In4AlGaP6 (#1) by PET-OMAD-S (machine-learned potential) => volume 23.6 Å³/atom
wurtzite cadmium sulfide, substitutional bromine impurity at the sulfur site, 1 out of 18 by DFT (PBE) (remark: doubtful) => substitution energy 0.63 eV
CdHgTe2(11-20) slab (#156), 6.9 Å thin film by SevenNet-l3i5 (machine-learned potential) => surface energy 0.11 J/m2
MgZn2O3 (P3m1), Ni substituting for Zn (site 1 of 4), 1 in 12 by BLYP => calculated widest gap near the Fermi level 0.908 eV, calculated gap between filled and empty levels 0.000 eV [expt.: MgZn2O3 (alloy, P63mc): band gap = 3.99 eV (film, optical transmission)]
Ti2SiGe(100) slab (#12), 4.3 Å thin film by DFT (PBEsol) => work function 3.72 eV
cubic rubidium hexaiodoplatinate by DFT (PBE) => lattice constant a 11.54 Å [expt.: a = 11.217 Å (diffraction)]
TaSi2 (tantalum disilicide), thin (001)-oriented layer, film thickness ~9 Å by revPBE => work function 4.23 eV
BN (boron nitride) (#42), two-dimensional crystal, 2-layer-thick film by rev-vdW-DF2 => hole mass (harmonic mean over directions) 0.673 m_e
WMoGe2Si2, thin (100)-oriented layer, ~8 Å thick, indexed on the ordered crystal's axes by DFT (PBE) => work function 4.46 eV
Ga4Se3S (P3m1), neutral Ga vacancy (site 3 of 4), 32-atom cell by PBE+D4 (remark: doubtful: the moment doesn't fit the electron count, so bands are partly filled on this k-mesh) => net spin moment of the cell 0.555 μB, largest spin moment on one atom 0.060 μB
SnGeO4(010) slab (#65), 6.6 Å thin film by SCAN => calculated smallest direct gap 1.573 eV
W7Mo (#115), neutral tungsten-on-molybdenum antisite defect, supercell of 32 atoms, under molybdenum-rich conditions by DFT (PBEsol) => formation energy -0.08 eV
SnSi5Ge6 (Cm), neutral Ge vacancy (site 4 of 6), 36-atom cell, from the pure elements by WC (remark: doubtful: it includes the strain energy of another functional's geometry) => formation energy 2.16 eV
NbTiN2(11-20) slab (#156), 9.6 Å thin film by DFT (r2SCAN) (remark: doubtful: it includes the strain energy of another functional's geometry) => surface energy 1.31 J/m2
β-indium monoselenide (#194), two-dimensional crystal, 3-layer-thick film by hybrid DFT (HSE06) => calculated smallest direct gap 1.632 eV [expt.: bulk InSe (P63/mmc): band gap = 1.28 eV]
Ti2AgAl5 (#3) by DFT (PBEsol) => density of states within about 0.4 eV of the Fermi level 0.674 states/eV per atom
SnGeCSi9 (#8) by DFT (PBEsol) => density of states within about 0.4 eV of the Fermi level 0.130 states/eV per atom
cassiterite (tin dioxide), (110) surface, 6.8 Å thin film by HSE06@PBE => electron affinity 6.47 eV [expt.: SnO2 (P42/mnm): electron affinity = 4.5 eV]
BAlSb2(11-20) slab (#160), 4.0 Å thin film by DFT (LDA) => surface energy 0.57 J/m2
HgCdSTe(11-20) slab (#156), 4.4 Å thin film by DFT (PBEsol) => surface energy 0.14 J/m2
Pb4SnS3Te2(010) slab (#107), 6.2 Å thin film by DFT (PBE) => electron affinity 3.27 eV
CoCuAl (F-43m), (110) surface, 9.7 Å film by DFT (LDA) (remark: doubtful: the run may have ended in a false, metastable or unconverged electronic or spin state) => spin polarisation near the Fermi level -31.83 %
alpha-magnesium chloride (#166), two-dimensional crystal, thickness 1 layer by DFT (r2SCAN) (remark: doubtful: it includes the strain energy of another functional's geometry) => formation energy -2.14 eV/atom
ZrSnS4 (#7), neutral tin-on-zirconium antisite defect, relative to the pure elements, supercell of 24 atoms by PET-MAD-S 1.6 (machine-learned potential) => formation energy 4.70 eV
TiSi, (001) film, about 10 Å thick, with Al for the outermost Si by DFT (PBE) => mean distance to the nearest neighbour 2.503 Å, height between the outermost atoms 9.705 Å, distance from a replaced site to the nearest atom of the rest of the film 2.517 Å
Al4Sb3N (#215) by TPSS => volume 23.3 Å³/atom
ε-FeSi (P213), (001) surface, 8.8 Å film by DFT (PBE) (remark: doubtful: it includes the strain energy of another functional's geometry) => surface energy 2.38 J/m2
TaWMo2Se8 (#187), neutral molybdenum-site vacancy, 36-atom supercell by PBE+D3(BJ) => mean outward shift of the defect site's first shell of neighbours -0.005 Å, largest shift of a host atom 0.042 Å
Li3TlTe3 (#221) by WC => calculated band gap 0.00 eV
CoAgCuIn (#156) by MS2 => density of states within about 0.4 eV of the Fermi level 0.486 states/eV per atom, spin polarisation near the Fermi level -24.07 %, largest spin moment on one atom 1.804 μB
GaAlBAs3 (#156) by DFT (r2SCAN) => lattice constant a 3.807 Å, lattice constant c 9.463 Å
InS (indium monosulfide) (#194), two-dimensional crystal, 3-layer-thick film by r²SCAN+D3(BJ) => electron affinity 4.56 eV